Formula; Space group; System; experiment; Functional; Remark; Result
MoSeTe; P-6m2; -1.5% biaxial strain in the (0001) plane; -; HSE06@PBE; -; computed lowest direct bandgap 1.171 eV
CsCl-type RuAl; -; under biaxial strain of +1% in the (111) plane, other dimensions fixed; -; PBE; without LO-TO splitting; maximum zone-center phonon frequency (no LO-TO splitting) 307 1/cm
Na3SbO4; P-43n; -; -; HSE06@PBE; -; computed band gap 4.1 eV
WMo2; P-3m1; -; -; r2SCAN; -; volume 16 Å^3/atom
Hf3S5Se; -; freestanding sheet; -; PBE; -; ionization potential 6.1 eV
SrLaNiO4; Cmcm; -; -; r2SCAN; -; maximum site-projected spin moment 1.050 μ_B
Ag3Sn; P-6m2; at 5 GPa; Ag3Sn (Pmmn) at ambient pressure: volume = 18.49 Å³/atom (diffraction); SevenNet-l3i5 (machine-learned potential); -; volume 19 Å^3/atom
BaAs2; P6/mmm; -; -; PW91; doubtful; mean Fermi speed 3.841 10⁵ m/s